First-principles data

1. TiMo [P4/mmm]: revTPSS computed band gap 0.0 eV
2. TiTaRe2 [Pmmm]: PBE energy of formation -0.3 eV/atom
3. Ba$_2$ZrTiO$_6$ [P4/mmm], under biaxial strain of +2.4% in the (001) plane, other dimensions fixed: PBEsol computed smallest direct gap 2.222 eV
4. LuFe$_2$B$_2$C [I4/mmm]: PET-OMat-S (machine-learned potential) volume 11 Å³/atom
5. Li$_2$NbBiO$_6$ [R-3], uniaxial strain ε = +1.5% along [0001]: PBE0@PBE computed band gap 3.6 eV
6. WC-type niobium mononitride, +1% biaxial strain parallel to (0001): PBE strain normal to the (0001) plane -0.334 %
7. B$_3$NAsSb [P3m1]: PBE energy of formation 0.5 eV/atom
8. WZ indium(III) arsenide: PBEsol (remark: doubtful) density 5.616 g/cm³; vs experimental value: InAs (F-43m): density = 5.672 g/cm³ (single crystal, 293 K)
9. paraelectric LN [R-3c], uniaxial strain ε = +2% along [1-100]: PET-MAD-S 1.6 (machine-learned potential) volume 11 Å³/atom; vs experimental value: unstrained LiNbO3 (R-3c): volume = 10.29 Å³/atom (diffraction)
10. InSc2BN4 [Cm]: PBEsol hole mass (harmonic mean over directions) 1.202 m_e
11. In$_2$Ga$_2$PAs$_3$ [R3m]: r2SCAN (remark: doubtful: it includes the strain energy of another functional's geometry) energy of formation -0.4 eV/atom
12. La2AsO2 [I4/mmm]: SevenNet-l3i5 (machine-learned potential) energy of formation -2.7 eV/atom
13. Ca$_2$TiZrO$_6$ [P4/mmm]: LDA+U mean electron mass 0.58 m_e
14. GaRu$_3$C [Pm-3m]: PET-OMat-S (machine-learned potential) (remark: without LO-TO splitting) top optical phonon 520 cm-1
15. Na$_4$TiP$_2$O$_9$ [Cmme], uniaxial strain ε = +1% along [001]: PET-OMAD-S (machine-learned potential) (remark: without LO-TO splitting) top optical phonon 1144 cm-1
16. ZnGa2Te4 [Aem2]: PBE energy relative to the I-4 order 7.952 meV/atom
17. Cu$_3$In$_2$AlO$_6$ [C2/m], +3% biaxial strain parallel to (010): PBEsol mean in-plane stress, positive in tension 9.372 GPa
18. WMoGe$_2$Si$_2$ [Cm]: revTPSS (remark: doubtful: it includes the strain energy of another functional's geometry) energy of formation -0.4 eV/atom
19. GeSi3O8 [C2], -0.8% uniaxial strain along [100]: PBEsol longest distance from O to its first shell of neighbours 1.762 Å
20. MoS$_2$ (molybdenum(IV) sulfide), nanosheet: HSE06@PBE electron affinity 3.7 eV
21. 4H-silicon carbide [P6$_3$mc], input structure: variant 2 in space group P63mc: Tersoff (force field) energy relative to the Imm2 structure -387.6 meV/atom
22. ordered GaP$_{0.5}$As$_{0.5}$ [P3m1], +3% biaxial strain parallel to (0001): r2SCAN computed band gap 0.9 eV; vs experimental value: unstrained GaP0.5As0.5 (alloy, F-43m): band gap = 2.05 eV
23. ordered Mg$_{0.4}$Zn$_{0.6}$O [R3m], uniaxial strain ε = -1% along [0001]: vdW-DF-cx computed smallest direct gap 1.330 eV; vs experimental value: Mg0.4Zn0.6O (alloy, wurtzite, P63mc): optical gap = 4.35 eV (film, 298 K, direct-gap plot, excitonic edge, barrier layer, optical transmittance)
24. MnP-type platinum monogermanide [Pnma]: r2SCAN density of states within about 0.2 eV of the Fermi level 0.226 states/eV per atom
25. TiSnS$_4$ [P-3m1]: r2SCAN computed smallest direct gap 0.740 eV
26. Ta$_3$VO$_{10}$ [Pm]: HSE06 computed band gap 3.0 eV
27. CsCl-type CsAu [Pm-3m]: PBE (remark: without LO-TO splitting) top optical phonon 47 cm-1
28. CSiO$_4$ [P-3m1]: PBE0 computed band gap 4.1 eV
29. Zn$_3$TeO$_6$ (zinc orthotellurate) [R3], -2.4% biaxial strain parallel to (0001): PBEsol volume 11 Å³/atom; vs experimental value: unstrained Zn3TeO6 (C2/c): volume = 11.32 Å³/atom (293 K, diffraction)
30. Sn$_2$Si$_4$C$_5$Ge [Pm]: r2SCAN density of states within about 0.4 eV of the Fermi level 0.085 states/eV per atom
31. Co$_3$In$_2$O$_2$ [R-3m]: r2SCAN density of states within about 0.2 eV of the Fermi level 0.601 states/eV per atom, spin polarisation near the Fermi level -72.80 %, largest spin moment on one atom 0.261 μB
32. CuPt-ordered Ga$_{0.5}$Al$_{0.5}$As [R3m], uniaxial strain ε = -3% along [0001]: HSE06@PBE computed band gap 1.3 eV